Computed values

Calculations on WN (P63/mmc) with DFT (PBEsol) yield a cell volume per atom of 10.0 Å³/atom. Measurements on WN (P-6m2) find a volume of 10.23 Å³/atom (diffraction).
Calculations on Ho2FeSi3 (P6_3/mmc, #194) with DFT (PBE) yield a cell volume per atom of 18.2 Å³/atom.
With rVV10, we obtain for MoPtTe4 (P-6m2, #187) a cell volume per atom of 27.0 Å³/atom.
Calculations on Ta2W2C3N (Fmm2, #42) ((001) in-plane biaxial strain of -4.5%) with DFT (PBE) yield a cell volume per atom of 10.2 Å³/atom.